First-principles data

W4ReMo3Sn4 (space group Amm2), +1.5% isotropic strain within the (100) plane by DFT-HSE06 → density of states within about 0.4 eV of the Fermi energy 0.321 states/eV per atom, ΔE vs. the undeformed cell 9.010 meV/atom, average of the two in-plane principal stresses (tension taken as positive) 5.045 GPa
C4N5S3 (space group P-1), +1% isotropic strain within the (100) plane by r²SCAN+D3(BJ) → density of states within about 0.4 eV of the Fermi energy 0.180 states/eV per atom, ΔE vs. the undeformed cell 0.227 meV/atom, average of the two in-plane principal stresses (tension taken as positive) 0.296 GPa
Ba4Sn3Ge9 (space group Cm) by DFT-PBEsol → density of states within about 0.4 eV of the Fermi energy 0.428 states/eV per atom
Mn3Sn2 (space group Pnma), -1.5% isotropic strain within the (001) plane by DFT-HSE06 → density of states within about 0.4 eV of the Fermi energy 0.362 states/eV per atom, spin polarization P close to the Fermi level -12.21 %, highest spin moment of any atom 4.326 μB [experimental value: unstrained Mn3Sn2 (Pnma): ordered moment 2.3 μB (powder, for Mn, neutron diffraction at low temperature)]
Sc3Nb3Rh4In6 (space group Amm2) by GAM → density of states within about 0.4 eV of the Fermi energy 0.744 states/eV per atom
LaFeSe3 (space group Pnma) by MS-B86bl → density of states within about 0.4 eV of the Fermi energy 0.437 states/eV per atom, spin polarization P close to the Fermi level -3.94 %, highest spin moment of any atom 2.627 μB
Ti5Al11 (space group P4mm) by DFT-r2SCAN → density of states within about 0.4 eV of the Fermi energy 0.436 states/eV per atom
Fe2NiB (space group I-4) by DFT-PBEsol → density of states within about 0.4 eV of the Fermi energy 0.935 states/eV per atom, spin polarization P close to the Fermi level -16.59 %, highest spin moment of any atom 1.861 μB
HfSn3S4Se2Te2 (space group Cm), -2.4% biaxial strain in the (001) plane by rev-vdW-DF2 → density of states within about 0.4 eV of the Fermi energy 0.269 states/eV per atom, ΔE vs. the undeformed cell 6.299 meV/atom, average of the two in-plane principal stresses (tension taken as positive) -1.607 GPa
Sb3AsBi12 (space group R3m) by DFT-r2SCAN (remark: doubtful) → density of states within about 0.4 eV of the Fermi energy 0.163 states/eV per atom
RhSn2 (space group Cmce), +2% uniaxial strain along [100] by DFT-r2SCAN (remark: doubtful: the average over energy may be far from the value at the Fermi level itself, and can even change the other way) → density of states within about 0.4 eV of the Fermi energy 0.350 states/eV per atom
Sn5Pb4Si3 (space group P3m1), at 1 GPa by DFT-r2SCAN → density of states within about 0.4 eV of the Fermi energy 0.189 states/eV per atom
Ba3Sc2Cr2As2O5 (space group I4/mmm), -1% biaxial strain in the (100) plane by DFT-PBEsol → density of states within about 0.4 eV of the Fermi energy 0.286 states/eV per atom, highest spin moment of any atom 2.582 μB, ΔE vs. the undeformed cell 1.495 meV/atom, average of the two in-plane principal stresses (tension taken as positive) -1.337 GPa
Bi8TeSe3O2 (space group Pm) by r²SCAN+D3(BJ) → density of states within about 0.4 eV of the Fermi energy 0.209 states/eV per atom
WMo2CrC4 (space group Cm) by SCAN+rVV10 → density of states within about 0.4 eV of the Fermi energy 0.240 states/eV per atom
NbAuGa (space group P-6m2) by DFT (LDA) → density of states within about 0.4 eV of the Fermi energy 0.621 states/eV per atom